Calculated properties

Calculations on RbNaSe (#129) with r2SCAN+rVV10 yield a ∂E_g/∂p of 147 meV/GPa, a computed change in band gap per unit volumetric strain of -3.35 eV, a computed volume deformation potential of the minimum direct band gap of -3.65 eV and a bulk modulus B of 22.8 GPa. With r2SCAN+rVV10, we obtain for C10H10BaO8S2 (#15) a bulk elastic modulus of 28 GPa. With r2SCAN shifted to the HSE06 gap + SOC, we obtain for Na2PbHfTe4 (#10) a static refractive index n(0) of 3.27, an ion-clamped dielectric constant of 10.7, a refractive index at a wavelength of 589 nm of 4.32, a long-wavelength birefringence of 0.608, a Δn at 589 nm of 2.236 and a direct absorption edge (α = 1 μm⁻¹) of 0.98 eV. Calculations on ScTi5Sn3 (#193) with r2SCAN yield a ΔE_f of -0.38 eV atom⁻¹. Calculations on AgAu4In (Cmmm) with r2SCAN yield an unscreened Drude plasma energy of 8.23 eV, a lowest of the three principal unscreened plasma energies of 8.09 eV, a Q_LSP (−ε′/ε″) at 633 nm of 2.1, a fraction of incident sunlight absorbed by an opaque specimen of 19 %, a visible light transmittance of a 10 nm film of 41 % and an energy width ΔE of the hyperbolic window of 0.00 eV. Calculations on Ni9SnSi2 (#123) with r2SCAN yield a density of states at the Fermi energy including spin-orbit interaction of 0.42 per eV per atom. With r2SCAN, we obtain for CaLaPd2Pt6B2 (#191) a 400–700 nm absorption cross section per volume of a sphere in water in the small-particle limit of 16 μm²/μm³ and a 700–1350 nm absorption cross section per volume of a sphere in water in the small-particle limit of 5.1 μm²/μm³. With r2SCAN, we obtain for BaSr3In4 (P4/mmm) an energy width ΔE of the hyperbolic window of 0.00 eV and a ⟨ε_2^inter⟩ (800–2500 nm) of 25. With r2SCAN, we obtain for ThRhSi3 (I4mm) a bulk resistivity times mean free path along the axis where the product is largest of 32.0 ×10⁻¹⁶ Ω m². Calculations on La3Os (#62) with r2SCAN yield a La 5d electron count per atom (filled states) of 2.2, a La 5d-band center vs. E_F (occupied states) of -1.61 eV, a La 4f electron count per atom (filled states) of 0.2, a La 4f-band center vs. E_F (occupied states) of -1.59 eV, an Os 5d electron count per atom (filled states) of 7.0 and an Os 5d-band center vs. E_F (occupied states) of -2.11 eV. With r2SCAN, we obtain for Ba2LaBiO6 (R-3) a mean Ba Bader volume of 24.4 Å³, a mean La Bader volume of 17.8 Å³, a mean Bi Bader volume of 12.4 Å³ and a mean O Bader volume of 15.3 Å³. With r2SCAN, we obtain for MnRh2Pt (#119) a Mn 3d electron count per atom (filled states) of 5.5, a Mn 3d-band center vs. E_F (occupied states) of -2.92 eV, a Rh 4d electron count per atom (filled states) of 8.3, a Rh 4d-band center vs. E_F (occupied states) of -2.73 eV, a Pt 5d electron count per atom (filled states) of 8.9 and a Pt 5d-band center vs. E_F (occupied states) of -3.79 eV. Calculations on SrMg2Cu (#63) with r2SCAN yield a C11 of 52.8 GPa, a C12 of 26.0 GPa, a C13 of 30.9 GPa, a C22 of 39.4 GPa, a C23 of 19.5 GPa and a C33 of 65.2 GPa. With r2SCAN, we obtain for Ga7AlP8 (#216) a CBM effective mass of 0.36 m₀. Calculations on LaNiZn (#62) with r2SCAN yield an imaginary dielectric function ε_2 (interband only) at 0.5 eV of 64, an imaginary dielectric function ε_2 (interband only) at 0.75 eV of 49, an imaginary dielectric function ε_2 (interband only) at 1 eV of 39, an imaginary dielectric function ε_2 (interband only) at 1.25 eV of 30, an imaginary dielectric function ε_2 (interband only) at 1.5 eV of 25 and an imaginary dielectric function ε_2 (interband only) at 2 eV of 22. Calculations on BaPtIrO6 (#149) with r2SCAN shifted to the HSE06 gap yield a computed absorption onset energy minus bandgap of 0.20 eV, a direct absorption edge (α = 10 μm⁻¹) of 1.83 eV, a direct absorption coefficient at 589 nm of 60 per μm and a photovoltaic efficiency limit of a 0.5 μm film from direct optical transitions of 24.5 %. Calculations on Zn(H2PO2)2·H2O (P21/c) with r2SCAN yield a convex hull distance ΔE_hull of 39 meV atom⁻¹, a cohesive energy per atom of 3.78 eV atom⁻¹ and a ρ_calc of 2.47 g/cm³. Calculations on SnSb2F8 (#12) with r2SCAN+rVV10 yield a Sb 5p electron count per atom (filled states) of 1.1, a centre of gravity of the occupied Sb 5p states with respect to the top of the valence band of -4.12 eV, a F 2p electron count per atom (filled states) of 5.6 and a centre of gravity of the occupied F 2p states with respect to the top of the valence band of -3.69 eV. With r2SCAN, we obtain for CaGa (#63) a modulus of rigidity of 27.4 GPa, a Young modulus of 66.5 GPa, a Poisson's ratio σ of 0.21, a ρ_calc of 3.54 g/cm³, a bulk modulus B of 35.6 GPa and a universal anisotropy of 1.8. Calculations on NbPt6Cu (P4/mmm) with r2SCAN yield a C11 of 352 GPa, a C12 of 197 GPa, a C13 of 215 GPa, a C33 of 339 GPa, a C44 of 118 GPa and a C66 of 93.9 GPa. Calculations on Y3Mg2Zn (#123) with r2SCAN yield an Y 4d partial density of states at the Fermi level per eV per Y atom of 1.22 and a Zn 3d partial density of states at the Fermi level per eV per Zn atom of 0.024. Calculations on SrBiF5 (C2/c) with r2SCAN yield an effective mass of electrons at an angle of 12° to the crystallographic a axis of 0.68 m₀ and an electron mass 12° off the ab-plane normal of 1.5 m₀. Calculations on ZnMnGeO4 (#62) with r2SCAN+U yield a C11 of 163 GPa, a C12 of 91.0 GPa, a C13 of 85.7 GPa, a C22 of 201 GPa, a C23 of 94.7 GPa and a C33 of 271 GPa. Calculations on YPd6Zn (P4/mmm) with r2SCAN yield a ⟨q_Bader⟩(Y) of 1.74 e, a ⟨q_Bader⟩(Pd) of -0.38 e and a ⟨q_Bader⟩(Zn) of 0.56 e. With r2SCAN+rVV10 shifted to the HSE06 gap, we obtain for C4H14N2O16Se6Zn2 (#2) a static refractive index n(0) of 1.80, an ion-clamped dielectric constant of 3.25, a refractive index at a wavelength of 589 nm of 1.83, a long-wavelength birefringence of 0.094, a Δn at 589 nm of 0.103 and an Abbe value of 39. With r2SCAN, we obtain for Sr4GaSn3 (Pmm2) an imaginary dielectric function ε_2 (interband only) at 3 eV of 11 and an imaginary dielectric function ε_2 (interband only) at 5 eV of 5.2. With r2SCAN+U, we obtain for SrTi4O8 (#12) a minimum titanium–oxygen bond distance d_min of 1.96 Å and a minimum strontium–oxygen bond distance d_min of 2.56 Å. With r2SCAN, we obtain for K2SnSi6O15 (#2) a computed minimum direct band gap of 5.47 eV and a computed band gap in the presence of spin-orbit coupling of 5.17 eV. Calculations on Rb3Pr2AcTe6 (#12) with r2SCAN+rVV10 yield a volume of 40.6 Å3/atom. Calculations on yttrium indium oxide (#167) with HSE06 yield a computed electronic band gap of 4.30 eV. In the lab, YInO3 (P63cm) shows a band gap of 3.8 eV (powder, diffuse reflectance edge). Calculations on Fe2Ir (#12) with r2SCAN yield a Fe 3d partial density of states at the Fermi level per eV per Fe atom of 0.41 and an Ir 5d partial density of states at the Fermi level per eV per Ir atom of 0.50. With r2SCAN + SOC, we obtain for zirconium tungstate (#31) a valence-band spin splitting of 0.00 meV, a conduction band spin-splitting energy of 0.00 meV and a spin-splitting parameter α of the conduction band of 0.06 eV Å.